DFT results

wurtzite-stannite Cu$_{2}$MgSiS$_{4}$
functional: DFT (r2SCAN)
E$_{form}$: -0.85 eV per atom

Heusler Ni$_{2}$NbAl
functional: BEEF-vdW
E$_{form}$: -0.44 eV per atom

RuSe2 (Pa-3)
functional: hybrid DFT (HSE06)
E$_{form}$: -0.66 eV per atom
experimental value: formation enthalpy = -160 kJ/mol (at 298 K, from decomposition pressures)

rutile MnF$_{2}$
functional: B3LYP
remark: the highest polar mode's
zone-centre transverse optical phonon frequency: 334 cm⁻¹

orthorhombic ZnSb
functional: revPBE+D3
longitudinal sound speed: 3.88 km s⁻¹
S-wave velocity V$_{S}$: 2.15 km s⁻¹
θ$_{D}$: 248 K
experimental value: longitudinal speed of sound = 3.912 km/s (300 K, Hill average of the ultrasonic elastic constants of Balazyuk et al.), transverse speed of sound = 2.245 km/s (300 K, Hill average of the ultrasonic elastic constants of Balazyuk et al.), Debye temperature = 225 K (orthorhombic, 80 K)

Nb$_{3}$Se$_{5}$Cl$_{7}$ (P2$_{1}$/m, monoclinic), on the r2SCAN+rVV10 structure
functional: mBJ
computed E$_{g}$^dir: 1.51 eV
experimental value: band gap = 1.49 eV (monoclinic, 300 K)

C15 ScIr$_{2}$
functional: AM05
volume: 16.3 Å³ per atom
experimental value: volume = 16.53 Å³/atom (diffraction)

URu2Si2 (I4/mmm)
functional: r²SCAN+D3
E$_{form}$: -0.82 eV per atom